Compound	Space group	System	Method	Remark	Magnetization M [μB/atom]	experiment
hexagonal Br3 Rb1 V1	P6_3/mmc, No. 194	-	HSE03	not the ground state	0.60	-
MnC2N2S2	P-1	-	LDA	-	0.00	-
MgLu2RhO6	R-3	-	PBEsol+SOC	-	0.07	-
trigonal C1 Hf3 N4 V2	P3m1, No. 156	-	optB86b-vdW	-	0.10	-
tetragonal Co1 Mn1 Si4	P4/mmm, No. 123	-	r²SCAN+SOC	-	0.19	-
trigonal Br6 Ti1 V1	P-31m, No. 162	same cell size and shape as HfVBr6	HSE06+D3(BJ)	-	0.00	-
tetragonal La1 Mn1 Si1	P4/nmm, No. 129	-	WC	-	0.59	saturation moment per atom 0.08 μB (PbFCl type)
monoclinic Nb1 Ni2 O7 P1	Cm, No. 8	-	r²SCAN	not the ground state	0.36	-
L12 Ni3Mn	Pm-3m, No. 221	-	LDA	-	1.01	saturation moment per atom 1.02 μB (atomically ordered)
orthorhombic Au3 Mn1 Nb3 Ti3 Zr2	Cmm2, No. 35	-	GGA-PBEsol	-	0.12	-
Pt3Ni2Au	P4/mmm	-	LDA	-	0.23	-
full-Heusler Co2MnGa	-	(111) plane strained biaxially by +2%, remaining dimensions unchanged	r²SCAN	-	1.16	unstrained Co2MnGa (L21 full Heusler, Fm-3m): saturation moment per atom 1 μB (single crystal, SQUID magnetometry)
rhombohedral Cl6 Ni1 Pd1	R-3, No. 148	-	r²SCAN	not the ground state	0.25	-
CoPtSi	F-43m	on the lattice of IrPtSi	LDA	-	0.00	-
orthorhombic Fe3 Nb1 Ru3 Ta2 Ti3	Cmm2, No. 35	-	r²SCAN+rVV10	-	0.22	-
triclinic Cu1 Gd3 O6	P-1, No. 2	-	PBEsol+SOC	-	2.09	-
Sr2RuInO6	Fm-3m	on the lattice of Sr2RuAlO6	r²SCAN	-	0.30	-
hexagonal Ga1 Ni1 O3	P6_3/mmc, No. 194	-	PBEsol+SOC	-	0.20	-
trigonal C1 Cr1 Hf1	P3m1, No. 156	-	rMS-RPBEl	-	0.58	-
trigonal Mo3 S6 Te2 Zr1	P3m1, No. 156	-	BEEF-vdW	-	0.01	-
rhombohedral Fe1 Li1 O6 Sn1 Zr1	R3, No. 146	-	r²SCAN0	not the ground state	0.50	-
tetragonal Fe5 Ni1	P4/mmm, No. 123	-3% strain applied along the [001] axis	SCAN+rVV10	not the ground state	2.43	-
FeGe2	I4/mcm	-2.4% uniaxial strain along [001]	PBEsol+SOC	-	0.40	-
tetragonal Fe1 Ir3	P4/mmm, No. 123	-	LDA (VWN)	-	0.00	-